rhombohedral lead zirconate (space group R-3), +1.5% uniaxial strain along [0001]; DFT (PBEsol) (remark: doubtful: it relaxed to a cell whose proportions differ from the given one's by over 8%); average electron effective mass: 0.97 mₑ
Ga2TeSe (space group P-3m1); HSE06+D3(BJ); computed lowest direct band-gap energy E_dir: 1.321 eV; orientationally averaged effective hole mass (harmonic average): 0.273 mₑ [observed: GaTe0.5Se0.5 (alloy, monoclinic, C2/m): band gap = 1.8 eV (nanostructure, photoluminescence)]